Computed values

HgPd₃O₆ [Cmmm], constrained to the Pd₃ZnO₆ lattice / HSE06 / calculated band gap: 1.25 eV
Co₄LuY₃ [Cm], pressurized to 7.5 GPa / r2SCAN (remark: without LO-TO splitting) / top optical phonon: 274 cm⁻¹
bismuth orthovanadate [C2/m] / r2SCAN (remark: without LO-TO splitting) / top optical phonon: 912 cm⁻¹ [measured: BiVO4 (monoclinic, C2/c): highest zone-centre phonon = 825 cm⁻¹ (powder, Raman spectroscopy)]
Cd₅MgS₆ [Cm], -3.6% (010) biaxial strain / r2SCAN / volume: 24.0 Å³ per atom